First-principles data

| Crystal | Symmetry | System | experimental value | Theory | Remark | Result |
|---|---|---|---|---|---|---|
| SnGeO4 | P21/c | - | - | DFT (PBE) | - | harmonic average of the effective mass of holes over crystal directions 1.516 m₀ |
| indium nitride | - | +1.5% axial strain in the [1-100] direction | unstrained InN (P63mc): volume 15.39 Å³/atom (diffraction) | PET-OMat-S (machine-learned potential) | - | volume 16.2 Å^3/atom |
| HfNb5CN5 | P4mm | - | - | DFT (PBEsol) | - | ρ 9.330 g/cc; ⟨dNN⟩ 2.170 Å; lattice parameter a 3.118 Å; cell length c 13.28 Å; average of the 6 shortest interatomic distances from the Hf site 2.200 Å |
| trigonal CaMg2Bi2 | P-3m1 | - | - | PET-OMAD-S (machine-learned potential) | - | C44 25.96 GPa; VRH Poisson's ratio 0.225; longitudinal sound velocity vl (polycrystalline) 3.430 km/s; polycrystalline transverse sound velocity 2.043 km/s; θD from elastic constants 218.1 K |
| hexagonal MoSSe | P-6m2 | +1.5% isotropic strain within the (0001) plane | MoSSe (P3m1): band gap 1.96 eV (film, 1 layer, 13 K, scanning tunnelling spectroscopy) | PBE+D3(BJ) | - | theoretical VBM–CBM gap 0.37 eV |
| tetragonal Na3AsSe4 | P-42_1c | - | - | PET-OMat-S (machine-learned potential) | - | Hill shear modulus 9.16 GPa; VRH-averaged elastic modulus E 23.71 GPa; C11 31.74 GPa; C12 13.02 GPa; C13 13.33 GPa; C33 29.71 GPa |
| cubic scandium nitride | - | uniaxially strained by +2.4% along [110], zero transverse strain | - | PET-MAD-S 1.6 (machine-learned potential) | - | lowest zone-centre optic mode frequency (negative when imaginary) 327.9 1/cm |
| NbRuCoAl | P4mm | -1.6% biaxial strain in the (001) plane | - | SevenNet-0 (machine-learned potential) | doubtful: it relaxed to a cell whose proportions differ from the given one's by over 8% | strain energy 2.654 meV per atom; average of the two in-plane principal stresses (tension taken as positive) -1.926 GPa |